Computed values

NaGaGeO4 (space group I-4)
functional: SCAN+rVV10
E_form: -2.0 eV/atom

Au2CrO2 (space group P-3m1), +1% biaxial strain in the (0001) plane, other dimensions held
functional: AM05
remark: doubtful
near-Fermi-level density of states (DOS, window half-width ≈ 0.2 eV): 0.486 states/eV per atom

Cd7S5Te2 (space group R3m)
functional: PET-MAD-S 1.6 (machine-learned potential)
Voigt–Reuss–Hill shear modulus: 15.77 GPa
Hill Young's modulus EH: 42.96 GPa
elastic modulus C11: 78.20 GPa
elastic modulus C12: 41.41 GPa
elastic modulus C13: 36.22 GPa
elastic modulus C33: 84.44 GPa

CoCuPt8 (space group Cmmm)
functional: EAM (force field)
polycrystalline shear wave velocity: 1.852 km/s
Debye characteristic temperature from elastic data: 257.2 K

K2O (space group Pnma)
functional: GGA-PBEsol
E_form: -1.1 eV/atom
expt.: K2O (Fm-3m): formation enthalpy = -361 kJ/mol (298 K)

Co6Zn3Si2Ge (space group Cmmm)
functional: DFT-LDA
near-Fermi-level density of states (DOS, window half-width ≈ 0.4 eV): 0.543 states/eV per atom
energy relative to the composition-weighted average of Co2ZnSi and Co2ZnGe in their P4/mmm forms: 10.67 meV per atom

ordered CoSn0.25Ge1.75 (space group P-43m)
functional: SevenNet-0 (machine-learned potential)
E_form: -0.1 eV/atom

K4CdAs2 (space group R-3m)
functional: r²SCAN+rVV10
volume per atom: 38 Å^3/atom
expt.: volume = 38.42 Å³/atom (diffraction)

SiN2 (space group Pa-3)
functional: GGA-PBEsol
frequency of the lowest Γ-point optical mode (negative values denote imaginary frequencies): 402.2 cm-1
isotropic average of the lattice thermal conductivity tensor at room temperature: 214.4 W/mK
isotopically pure lattice thermal conductivity κ_pure at room temperature, averaged over x, y and z: 232.0 W/mK

MgCd7Te8 (space group P3m1)
functional: HSE06 hybrid DFT
remark: doubtful: it includes the strain energy of another functional's geometry
E_form: -0.7 eV/atom

HfZrCuIn (space group I4/mmm), at 15 GPa
functional: SevenNet-0 (machine-learned potential)
volume per atom: 18 Å^3/atom

SrTiF6 (space group R-3m)
functional: TASK
direction-averaged hole mass mh (harmonic mean): 3.013 m_0